Simulation summary

We ran DFT (r2SCAN) on monoclinic AgF7Ru in P21/c, no. 14 and found that its atomic volume is 14.3 Å^3/atom. In experiments on it, the volume is 14.41 Å³/atom (diffraction). When rhombohedral Na4ScTe8Tm3 in R-3m, no. 166 is calculated with r²SCAN+rVV10, the formation energy from the elements is -1.51 eV per atom. We ran r²SCAN+rVV10 on monoclinic AgCrSrTe3 in P21/m, no. 11 and found that its CBM effective mass is 0.88 m_e. When rhombohedral B2H8KRb in R-3m, no. 166 is calculated with DFT (r2SCAN), the V_zz at the Rb nucleus is 0.58 ×10²¹ V/m², the EFG asymmetry parameter η at the Rb site is 0.00, the absolute value of the nuclear quadrupole coupling constant of rubidium is 1.88 MHz, the highest NQR transition frequency for Rb is 0.941 MHz, the V_zz at the K nucleus is -0.106 ×10²¹ V/m² and the EFG asymmetry parameter η at the K site is 0.00.